{"compound": "tetragonal Cu₂NiFeS₄", "space_group": "P4̄2m", "method": "r²SCAN", "largest local moment [μB]": 3.33, "Js [T]": 0.00, "energy advantage of parallel spin alignment over the best alternative arrangement [meV per magnetic atom]": -26}
{"compound": "MnGa2O4", "space_group": "R-3", "measured": "MnGa2O4 (cubic, Fd-3m): ordered moment = 3.6 μB (for Mn, 4.2 K)", "method": "r2SCAN+U", "remark": "the magnetic order is undecided", "largest local moment [μB]": 4.07, "Js [T]": 0.60, "energy advantage of parallel spin alignment over the best alternative arrangement [meV per magnetic atom]": 0.0}
{"compound": "tetragonal Mn₂Fe₃Zn", "space_group": "P4/mmm", "method": "r²SCAN", "remark": "the magnetic order is undecided", "largest local moment [μB]": 3.55, "Js [T]": 0.00, "absolute spin polarisation at the Fermi level [%]": 0.00, "energy advantage of parallel spin alignment over the best alternative arrangement [meV per magnetic atom]": 0.0}
{"compound": "monoclinic Zn₇MnV₁₆O₄₈", "space_group": "C2/m", "method": "r²SCAN", "remark": "the magnetic order is undecided", "largest local moment [μB]": 3.91, "Js [T]": 0.07, "energy advantage of parallel spin alignment over the best alternative arrangement [meV per magnetic atom]": 0.0}
{"compound": "triclinic Ni₉O₁₀", "space_group": "P1̄", "method": "r2SCAN+U", "largest local moment [μB]": 1.66, "Js [T]": 0.00, "energy advantage of parallel spin alignment over the best alternative arrangement [meV per magnetic atom]": -69}
{"compound": "tetragonal Co₂Pt₃", "space_group": "I4/mmm", "method": "r²SCAN", "largest local moment [μB]": 2.24, "Js [T]": 0.89, "absolute spin polarisation at the Fermi level [%]": 53, "energy advantage of parallel spin alignment over the best alternative arrangement [meV per magnetic atom]": 14.9}
{"compound": "Li4BaZn", "space_group": "Cmmm", "method": "r²SCAN", "remark": "the magnetic order is undecided", "largest local moment [μB]": 0.06, "Js [T]": 0.02, "absolute spin polarisation at the Fermi level [%]": 4}
{"compound": "CoMnO4", "space_group": "C2/c", "method": "r2SCAN+U", "largest local moment [μB]": 2.64, "Js [T]": 0.00, "energy advantage of parallel spin alignment over the best alternative arrangement [meV per magnetic atom]": -5}
{"compound": "triclinic EuIn₁₁Ge₆Te₃₅I", "space_group": "P1", "method": "r2SCAN+rVV10", "remark": "the magnetic order is undecided", "largest local moment [μB]": 6.88, "Js [T]": 0.04, "energy advantage of parallel spin alignment over the best alternative arrangement [meV per magnetic atom]": 0.0}
{"compound": "Ca8Ni15AlO24(O2)8", "space_group": "Pm", "method": "r2SCAN+U", "largest local moment [μB]": 0.98, "Js [T]": 0.01, "energy advantage of parallel spin alignment over the best alternative arrangement [meV per magnetic atom]": -11}
{"compound": "orthorhombic ordered CoSe₀.₅S₁.₅", "space_group": "P2₁2₁2₁", "method": "r²SCAN", "largest local moment [μB]": 1.12, "energy advantage of parallel spin alignment over the best alternative arrangement [meV per magnetic atom]": 25.4}
{"compound": "triclinic CuSeO₄", "space_group": "P1̄", "measured": "CuSeO4 (Pnma): ordered moment = 0.9 μB (for Cu, give or take 0.1, at 7.2 K, by neutron diffraction, on a powder)", "method": "r2SCANh", "largest local moment [μB]": 0.75, "Js [T]": 0.00, "energy advantage of parallel spin alignment over the best alternative arrangement [meV per magnetic atom]": -13}
{"compound": "tetragonal Nb₂CoOsSn₂", "space_group": "I4̄2d", "method": "r²SCAN", "remark": "the magnetic order is undecided", "largest local moment [μB]": 0.68, "Js [T]": 0.07, "absolute spin polarisation at the Fermi level [%]": 36, "energy advantage of parallel spin alignment over the best alternative arrangement [meV per magnetic atom]": 1}
{"compound": "Sr6GeAsN2", "space_group": "Pmn21", "method": "r²SCAN", "remark": "the magnetic order is undecided", "largest local moment [μB]": 0.14, "Js [T]": 0.02, "absolute spin polarisation at the Fermi level [%]": 38, "energy advantage of parallel spin alignment over the best alternative arrangement [meV per magnetic atom]": 1}
{"compound": "trigonal Al₁₅CrN₁₆", "space_group": "P3m1", "method": "r²SCAN", "largest local moment [μB]": 2.25, "Js [T]": 0.00, "energy advantage of parallel spin alignment over the best alternative arrangement [meV per magnetic atom]": -5}
{"compound": "Ti2FeCo3Ga2", "space_group": "Pn-3m", "method": "r²SCAN", "largest local moment [μB]": 1.45, "Js [T]": 0.00, "absolute spin polarisation at the Fermi level [%]": 0.00}